DFT results

* In5Ga2PSb6 (Cm), neutral Ga vacancy (site 1 of 2), 42-atom cell: PBEsol+D3 highest spin moment of any atom 0.223 μ_B
* Cu8Al (I4/mmm), (110) surface, 10.8 Å film: DFT (r2SCAN) specific surface energy 1.77 J m⁻²
* orthorhombic LaTaO$_4$, Gd substitutional on Ta (GdTa), 1 out of 4: PBEsol+SOC net spin magnetisation per cell 6.954 μ_B, highest spin moment of any atom 6.728 μ_B, max. abs. orbital moment on a single atom 0.018 μ_B
* VPdTe4 (Cm): HSE06+D3(BJ) calculated bandgap 0.00 eV
* RbAgZnS$_2$ (Cmme, orthorhombic): hybrid DFT (HSE06) E$_{form}$ -0.84 eV atom⁻¹
* ZrNbMn$_2$ (Fm-3m, cubic), Ta substitutional on Nb (TaNb), 1 out of 8: BEEF-vdW N(E) within ~0.4 eV of E$_F$ 0.883 states/eV per atom, electron spin polarization in an energy window around E$_F$ -24.13 %, highest spin moment of any atom 0.380 μ_B
* Ag4Al3 (Cm), (010) surface, 7.4 Å film: DFT (r2SCAN) mean nearest-neighbour distance 2.708 angstrom, geometric slab thickness excluding atomic radii 5.922 angstrom, min. internuclear distance 2.655 angstrom
* V$_2$CS (R-3m, rhombohedral), neutral C vacancy defect (Va$_{\mathrm{C}}$), supercell size: 28 atoms: r2SCAN+D3(BJ) N(E) within ~0.4 eV of E$_F$ 0.602 states/eV per atom
* NbNiGe (Pnma, orthorhombic), (010) surface plane, 7.5-Å-thick slab: r2SCAN+rVV10 specific surface energy 2.71 J m⁻²
* LiLuC2O6 (R-3), Hg substituting for Li, 1 in 4: DFT (r2SCAN) substitution energy 5.63 eV
* Sc$_4$PtPd$_2$Zn (R-3m, rhombohedral): DFT (PBEsol) N(E) within ~0.4 eV of E$_F$ 0.747 states/eV per atom
* CaPdIn$_5$ (P4/mmm, tetragonal): hybrid DFT (HSE06) N(E) within ~0.4 eV of E$_F$ 0.297 states/eV per atom
* CaY$_2$Se$_4$ (Imma, orthorhombic), Cl substitutional on Se (ClSe) (4-fold site), 1 out of 32: DFT (r2SCAN) a-axis length 8.270 angstrom, cell parameter along the b axis 8.298 angstrom, lattice constant c 11.52 angstrom, mean dopant–neighbour distance over the 4 closest atoms 2.936 angstrom, relative change in mean atomic volume -0.414 %
* Ga$_7$AlP$_2$Sb$_6$ (Cm, monoclinic), Sn substitutional on Ga (SnGa) (site 4 of 7), 1 out of 21: r2SCAN+D3(BJ)-ATM (remark: doubtful: the moment doesn't fit the electron count, so bands are partly filled on this k-mesh) net spin magnetisation per cell 0.750 μ_B, highest spin moment of any atom 0.101 μ_B
* In$_4$TeSe$_2$S, two-dimensional crystal: GAM (remark: doubtful) electron affinity 4.21 eV
* Cu$_6$MnWSe$_8$ (P-4m2, tetragonal), neutral interstitial Se (Se$_{\mathrm{i}}$), supercell size: 32 atoms: DFT (PBEsol) net spin magnetisation per cell 6 μ_B, highest spin moment of any atom 3.322 μ_B
* Ir4Bi3SbSe4 (R3): PET-MAD-S 1.6 (machine-learned potential) Voigt–Reuss–Hill shear modulus 73.68 GPa, VRH-averaged elastic modulus E 184.0 GPa, highest Γ-point phonon frequency of the simulation cell 216.0 cm⁻¹, excess enthalpy over a mechanical mixture of P213 IrBiSe and P213 IrSbSe 1.369 meV/atom, Poisson's ratio from the Hill-averaged bulk and shear moduli 0.248, longitudinal sound velocity v$_l$ (polycrystalline) 4.278 km s⁻¹
* ilmenite ZnSnO$_3$: M08-SO calculated max. energy gap near E$_F$ 6.397 eV, calculated gap between the highest occupied and lowest unoccupied levels 6.397 eV; vs measured: optical gap 3.7 eV (at an unstated temperature, by optical absorption)
* Bi3InSe6 (Cm), Ti substituting for Bi (site 2 of 3), 1 in 9: r2SCAN0 (remark: doubtful) calculated max. energy gap near E$_F$ 1.799 eV; vs measured: Bi1.5In0.5Se3 (alloy, R-3m): band gap 0.6 eV (film, optical)
* Cd$_8$SSe$_7$ (P3m1, trigonal): hybrid DFT (HSE06) calculated max. energy gap near E$_F$ 1.566 eV, calculated gap between the highest occupied and lowest unoccupied levels 1.566 eV
* LaFe$_2$AlO$_6$ (Imm2, orthorhombic): DFT (PBEsol) N(E) within ~0.2 eV of E$_F$ 0.502 states/eV per atom, electron spin polarization in an energy window around E$_F$ -61.81 %, highest spin moment of any atom 2.434 μ_B
* HgZn2S3 (Imm2), (100) surface, 7.8 Å film: EV93 calculated minimum vertical band gap 2.023 eV
* Ti$_2$W$_3$C$_2$N$_3$ (P3m1, trigonal), F substitutional on C (FC) (next to 6 W), 1 out of 8: hybrid DFT (HSE06) N(E) within ~0.4 eV of E$_F$ 0.227 states/eV per atom, electron spin polarization in an energy window around E$_F$ -9.58 %, net spin magnetisation per cell 6.463 μ_B, highest spin moment of any atom 0.617 μ_B
* Ti$_2$Rh (I4/mmm, tetragonal): PBEsol+SOC N(E) within ~0.4 eV of E$_F$ 0.668 states/eV per atom
* LiBeN (P2$_1$/c, monoclinic), As substitutional on N (AsN), 1 out of 16: hybrid DFT (HSE06) a-axis length 4.625 angstrom, cell parameter along the b axis 4.836 angstrom, lattice constant c 5.826 angstrom, mean dopant–neighbour distance over the 3 closest atoms 2.154 angstrom, relative change in mean atomic volume 6.604 %
* SrO$_2$, thin (100)-oriented layer, approximately 10 Å thick, with Se on the outermost O sites: rMS-RPBEl calculated bandgap 1.99 eV
* CoNi$_3$B$_2$ (Fmm2, orthorhombic), Fe substitutional on Co (FeCo), 16.7% Fe doping: DFT (PBEsol) N(E) within ~0.4 eV of E$_F$ 0.776 states/eV per atom, electron spin polarization in an energy window around E$_F$ -14.86 %, net spin magnetisation per cell 4.919 μ_B, highest spin moment of any atom 1.648 μ_B
* Sc$_8$Pd$_4$AgHgIn$_2$ (P2/m, monoclinic): SevenNet-l3i5 (machine-learned potential) mean atomic volume 20.1 Å³ per atom
* La$_2$CrAl$_3$ (P6$_3$/mmc, hexagonal), Mo substitutional on Cr (MoCr), 1 out of 6: DFT (r2SCAN) substitution energy 0.23 eV
* B20 NiSi (P213), Pb substituting for Ni, 6.25% Pb: WC N(E) within ~0.4 eV of E$_F$ 0.347 states/eV per atom
* AgCuO$_2$ (P6$_3$/mmc, hexagonal), neutral Ag vacancy defect (VAg), supercell size: 32 atoms: vdW-DF-cx N(E) within ~0.4 eV of E$_F$ 0.894 states/eV per atom, net spin magnetisation per cell 0.032 μ_B, highest spin moment of any atom 0.004 μ_B
* FeCo3Ni2 (P3m1), (11-20) surface, 7.4 Å film: DFT (r2SCAN) specific surface energy 2.48 J m⁻²